PET-OMAD-S (machine-learned potential) gives InAl3P2Sb2 [Cmm2] an average volume per atom of 25.6 Å3/atom.
In experiments on NiSi (Pnma), the volume is 12.09 Å³/atom (diffraction). DFT (r2SCAN) gives NiSi [Immm] an average volume per atom of 12.4 Å3/atom.
rVV10 predicts that monoclinic W₂ZrS₅Se [Cm] has an average volume per atom of 20.7 Å3/atom.
HSE12s predicts that monoclinic MoNa₂O₂S₂ [C2/c] has an average volume per atom of 21.6 Å3/atom.